Q: What does DFT-PBE give for WC-type NbN (-3.6% isotropic strain within the (10-10) plane)?
A: The D(E) averaged from about 0.2 eV below to about 0.2 eV above E_F is 0.123 states/eV per atom, the ΔE vs. the undeformed cell is 68.40 meV per atom and the average in-plane stress (σ_xx + σ_yy)/2 (tensile > 0) is -29.20 GPa.

Task: estimate the AM05 result for Sn2Pb3S5 (C2/m, #12) (remark: doubtful: it includes the strain energy of another functional's geometry).
Answer: E_f -0.44 eV per atom

Task: estimate the DFT-PBE result for Ag3Au (Pmmn, #59) (uniaxial strain ε = +2.4% along [010]).
Answer: D(E) averaged from about 0.2 eV below to about 0.2 eV above E_F 0.236 states/eV per atom

Task: estimate the DFT-r2SCAN result for Y3CF5 (P-62m) (at 4 GPa).
Answer: theoretical minimum direct energy gap 1.455 eV

Q: What does DFT-PBE give for Si2CGe (R3m) (-0.75% uniaxial strain along [11-20])?
A: The average strain perpendicular to the loading direction is 0.070 %.

Task: estimate the rev-vdW-DF2 result for H2O (P42nm).
Answer: energy relative to the I41/amd phase 4.27 meV per atom

Q: What does DFT-PBEsol give for BaAl4 (I4/mmm) (-0.75% uniaxial strain along [001])?
A: The D(E) averaged from about 0.2 eV below to about 0.2 eV above E_F is 0.282 states/eV per atom, the ΔE vs. the undeformed cell is 0.398 meV per atom and the σ (uniaxial, tension positive) is -0.700 GPa.

Q: What does HSE06@PBE give for TaNaSO2 (P4/mmm, #123) (+1% isotropic strain within the (110) plane)?
A: The theoretical minimum direct energy gap is 2.553 eV.

Task: estimate the DFT-PBE result for MoHf3N2 (Amm2, #38) (uniaxial strain ε = +2.4% along [001]).
Answer: atomic volume 14.8 Å^3/atom

Q: What does B3LYP+D3(BJ)-ATM give for ordered Ga0.5Al0.5N (Pmn21, #31)?
A: The theoretical minimum direct energy gap is 4.344 eV.

Q: What does DFT (LDA) give for GeCo (Pm-3m) (spins alternating (001) planes)?
A: The D(E) averaged from about 0.4 eV below to about 0.4 eV above E_F is 0.848 states/eV per atom and the maximum atom-resolved spin moment is 0.573 μ_B.

Task: estimate the DFT-PBE result for Ti2ZrHfSi4 (Pm, #6) (+3% isotropic strain within the (010) plane).
Answer: theoretical band gap 0.00 eV

Q: What does DFT-r2SCAN give for GaBSb2 (P3m1)?
A: The atomic volume is 23.2 Å^3/atom.

Q: What does SCAN give for RuCrAs2 (Pmc21, #26)?
A: The D(E) averaged from about 0.2 eV below to about 0.2 eV above E_F is 0.462 states/eV per atom, the electron spin polarization in an energy window around E_F is -44.10 % and the maximum atom-resolved spin moment is 2.762 μ_B.

When unstrained SnPSe3 (P21/c) is measured, the volume is 25.23 Å³/atom (diffraction).
Task: estimate the DFT-PBE result for SnPSe3 (P21/c, #14) (uniaxial strain ε = -2% along [100]).
Answer: atomic volume 27.0 Å^3/atom

Q: What does DFT-PBE give for B4N3P (Cm, #8)?
A: The m_h* (harmonic average over directions) is 0.359 m₀.